Cr1 O4 Os1 (space group P2<sub>1</sub>/c) by r²SCAN+U → volume per atom 10.4 Å^3/atom
NiAs-type MnSb (space group P6<sub>3</sub>/mmc) by GGA-PBE → volume per atom 20.3 Å^3/atom; vs expt.: volume 21.57 Å³/atom (diffraction)
Na1 O6 Pr2 Ru1 (space group P2<sub>1</sub>/c) by r²SCAN → volume per atom 13.1 Å^3/atom; vs expt.: volume 12.89 Å³/atom (diffraction)
Hg2HfF8 (space group Cc) by HSE → volume per atom 13.3 Å^3/atom
Ag1 Rb1 Te3 Zr1 (space group P2<sub>1</sub>/m) by r²SCAN+rVV10 → volume per atom 32.1 Å^3/atom
Cl4 Cu2 Pd1 (space group P2<sub>1</sub>/c) by r²SCAN+rVV10 → volume per atom 20.9 Å^3/atom
Cs1 H3 V1 (space group P6<sub>3</sub>/mmc) by r²SCAN+rVV10 → volume per atom 17.2 Å^3/atom
Ru1 Te1 V1 (space group F-43m) by r²SCAN → volume per atom 18.4 Å^3/atom